First-principles data

formula & symmetry & system & expt. & method & remark & result \\
\hline
BaAg2P2 & I4/mmm & - & - & DFT-r2SCAN & - & density of states within about 0.2 eV of the Fermi energy 0.204 states/eV per atom; ħω_p (directional average) 2.044 eV; bare in-plane plasma frequency ω$_p$,ab 2.131 eV; ħω_p,c 1.858 eV; ρ$_{0λ}$ averaged over transport directions 62.32 10⁻¹⁶ Ω m²; basal-plane ρλ 56.64 10⁻¹⁶ Ω m² \\
Sr2HgP2 & I4/mmm & - & - & SOGGA & - & ΔH$_f$ -0.8 eV atom⁻¹ \\
HfTiS4 & P-3m1 & +1.2% biaxial strain in the (0001) plane & - & HSE06+D3(BJ) & - & calculated direct band gap 1.232 eV \\
AgZn$_2$I$_5$ & P1, #1 & under 1.5 GPa pressure & - & DFT-PBEsol & without LO-TO splitting & top zone-centre optical mode 208 1/cm \\
FeSi-type RuSi & P2$_1$3, #198 & +0.5% [110] uniaxial strain & unstrained RuSi (P213): band gap 0.31 eV (activated resistivity) & DFT-HSE06 & - & calculated E$_g$ 0.7 eV \\
ordered Ge$_{0.25}$Si$_{0.75}$O$_2$ & C2/m, #12 & - & - & B3LYP & - & calculated E$_g$ 6.4 eV \\
BaNiAs$_2$ & Cmcm, #63 & - & - & MVS & - & density of states within about 0.2 eV of the Fermi energy 0.382 states/eV per atom \\
TaP$_2$ & Immm, #71 & - & - & PET-OMat-S (machine-learned potential) & - & cell volume per atom 16 Å³ per atom \\
Y$_3$CoNi$_2$ & P4/mmm, #123 & - & - & DFT-r2SCAN & without LO-TO splitting & top zone-centre optical mode 188 1/cm \\
KTlAu$_4$Nb$_2$S$_8$ & Pm, #6 & - & - & PET-MAD-S 1.6 (machine-learned potential) & - & cell volume per atom 27 Å³ per atom \\
ordered Sc$_{0.5}$In$_{0.25}$Al$_{0.25}$N & Pm, #6 & - & - & DFT-HSE06 & - & lattice constant a 5.234 Å; lattice parameter b 3.427 Å; unit cell dimension c 5.988 Å; ρ$_{calc}$ 4.449 g/cm^3; average nearest-neighbour interatomic distance 1.998 Å; angle β between the conventional lattice vectors a and c 90.13 deg \\
CaPb$_2$WO$_6$ & C2/m, #12 & - & - & r2SCAN+rVV10 & - & cell volume per atom 14 Å³ per atom \\
Ti$_3$Cu$_2$ & I4/mmm, #139 & - & - & SevenNet-0 (machine-learned potential) & - & lowest q = 0 optical phonon frequency ν$_{opt}$ (minus sign if imaginary) 129.7 1/cm \\
Y3AlN4 & R3m & - & - & optPBE-vdW & - & cell volume per atom 17 Å³ per atom \\
YZn$_3$Al$_4$ & P4/mmm, #123 & - & - & PET-MAD-S 1.6 (machine-learned potential) & - & second-order elastic constant C$_{44}$ 52.98 GPa; ν (Hill average) 0.260; longitudinal wave speed c$_L$ in a polycrystal 5.808 km/s; v$_t$ (polycrystal) 3.309 km/s; Debye temperature Θ$_D$ from the average sound velocity 419.1 K \\
RuRhAu$_2$ & I-4m2, #119 & - & - & SevenNet-0 (machine-learned potential) & - & ΔH$_f$ 0.4 eV atom⁻¹ \\
gamma'-MoC & P6$_3$/mmc, #194 & - & - & DFT-r2SCAN & - & density of states within about 0.2 eV of the Fermi energy 0.334 states/eV per atom \\
TaVSi$_2$As$_2$ & P4mm, #99 & - & - & PET-OMAD-S (machine-learned potential) & - & second-order elastic constant C$_{44}$ 109.2 GPa; ν (Hill average) 0.223; longitudinal wave speed c$_L$ in a polycrystal 6.058 km/s; v$_t$ (polycrystal) 3.617 km/s; Debye temperature Θ$_D$ from the average sound velocity 483.6 K \\
IF$_5$ & Cmc2$_1$, #36 & - & IF5 (C2/c): volume 15.91 Å³/atom (diffraction) & DFT (LDA) & - & cell volume per atom 14 Å³ per atom \\
NiCu3 & Pmmm & - & - & DFT-HSE06 & doubtful: it includes the strain energy of another functional's geometry & ΔH$_f$ 0.1 eV atom⁻¹ \\
fergusonite LaNbO$_4$ & - & -2.4% biaxial strain parallel to (001) & unstrained LaNbO4 (C2/c): static permittivity 19.3 (ceramic, at microwave frequency) & DFT-PBEsol & - & ε(0) 22 \\
YCrF$_6$ & R-3, #148 & biaxially strained by -4.5% in the (0001) plane, cell otherwise fixed & - & r2SCAN+rVV10 & - & magnetic moment per atom 0.4 μB/atom \\
La$_2$NiCuGe$_2$ & P-6m2, #187 & - & - & DFT-HSE06 & - & lowest q = 0 optical phonon frequency ν$_{opt}$ (minus sign if imaginary) 74.84 1/cm \\
WN & P6$_3$mc, #186 & - & WN (P-6m2): volume 10.23 Å³/atom (diffraction) & optB86b-vdW & - & cell volume per atom 10 Å³ per atom \\
Li$_2$PdH$_4$ & I4/mmm, #139 & - & - & DFT-HSE06 & - & calculated E$_g$ 2.4 eV \\
Zr$_5$Mo & C2/m, #12 & - & - & PET-OMat-S (machine-learned potential) & - & lowest q = 0 optical phonon frequency ν$_{opt}$ (minus sign if imaginary) 51.93 1/cm \\
Mg4PdGa & I422 & - & - & DFT-r2SCAN & - & cell volume per atom 19 Å³ per atom \\
SrTe & P63/mmc & - & - & DFT-PBEsol & - & lowest q = 0 optical phonon frequency ν$_{opt}$ (minus sign if imaginary) 79.74 1/cm \\
TiPt$_4$Al & Cmmm, #65 & - & - & MACE-MPA-0 (machine-learned potential) & - & ΔH$_f$ -0.8 eV atom⁻¹ \\
CaRu$_2$Ga$_3$ & P6/mmm, #191 & - & - & DFT-PBEsol & - & bulk modulus B$_0$ 120 GPa \\
CuLi$_2$RbS$_2$ & I4/mmm & - & - & HSE06+BSE & - & binding energy E$_b$ of the lowest-energy direct exciton 0.891 eV; optical gap (lowest bright exciton) 3.418 eV; real part of the complex refractive index at 589 nm with excitonic effects 2.227 \\
CaPt$_2$B$_2$C & I4/mmm, #139 & - & - & DFT-PBEsol & - & intrinsic resistivity at 300 K 15 μΩ-cm \\